optB88-vdW run on PtSTe (space group F-43m) finished: mean atomic volume = 26 A^3/atom
DFT-PBEsol run on Co2ZrSnH6 (space group Amm2) finished: N(E) within ~0.2 eV of EF = 0.489 states/eV per atom, spin polarization near EF = -7.84 %, maximum atom-resolved spin moment = 0.333 μ_B
DFT (LDA) run on NiO2 (space group R-3m), +1.2% (0001) biaxial strain finished: hole effective mass (harmonic mean over directions) = 3.696 m0, elastic strain energy = 3.821 meV/atom, direction-averaged in-plane stress σip (positive for tension) = 4.984 GPa
MACE-MPA-0 (machine-learned potential) run on CoAgSi2 (space group Pmn21) finished: mean atomic volume = 15 A^3/atom
DFT-HSE06 run on ScB2N3 (space group P63/mcm) finished: calculated Eg^dir = 2.409 eV
DFT-PBE run on SrPbNb2O6 (space group P4/mmm), uniaxial strain ∥ [001]: +2% finished: mean atomic volume = 14 A^3/atom
DFT-PBE run on Al2B3N4P (space group Imm2) (remark: doubtful) finished: static k value = 11
SevenNet-0+D3(BJ) (machine-learned potential) run on CaPbF4 (space group P4/nmm) finished: formation energy per atom = -3.0 eV atom⁻¹
DFT-PBEsol run on Ge2SiN4 (space group Imma) (remark: doubtful) finished: hole effective mass (harmonic mean over directions) = 0.921 m0
DFT-PBE run on TiRu3Al6 (space group Amm2), at 5 GPa finished: N(E) within ~0.2 eV of EF = 0.405 states/eV per atom
DFT-PBEsol run on cubic WO3, uniaxial strain ∥ [110]: -0.5% finished: elastic strain energy = 0.280 meV/atom, uniaxial stress (+ tensile, − compressive) = -1.154 GPa
PBE+D3(BJ) run on Bi4Te3SSe2 (space group Pm), uniaxial strain ∥ [001]: -2% finished: distance from Bi to its farthest first-shell neighbor = 3.259 angstrom, strain averaged over the two transverse directions = 0.544 %
SevenNet-0 (machine-learned potential) run on Cr2NbC3 (space group P-3m1) finished: formation energy per atom = -0.1 eV atom⁻¹
DFT-r2SCAN run on pyrite-type GeO2, at the lattice parameters of RuO2 finished: Poisson's ratio (Voigt–Reuss–Hill average) = 0.226, longitudinal wave speed cL in a polycrystal = 7.360 km s⁻¹, S-wave velocity of the polycrystalline material = 4.379 km s⁻¹, elastic-constant Debye temperature TD = 683.1 K [experiment: unstrained GeO2 (amorphous): Poisson's ratio = 0.21, longitudinal speed of sound = 3.61 km/s (290 K); unstrained GeO2 (rutile, P42/mnm): transverse speed of sound = 4.85 km/s (polycrystal); unstrained GeO2 (tetragonal, P42/mnm): Debye temperature = 870 K]
DFT-PBE run on Sr2HfTiO6 (space group Pmm2) (remark: doubtful: it includes the strain energy of another functional's geometry) finished: formation energy per atom = -3.4 eV atom⁻¹
PET-OMAD-S (machine-learned potential) run on AgInSe2 (space group P4/nmm), +1.5% (001) biaxial strain finished: mean atomic volume = 22 A^3/atom [experiment: unstrained AgInSe2 (I-42d): volume = 27.00 Å³/atom (diffraction)]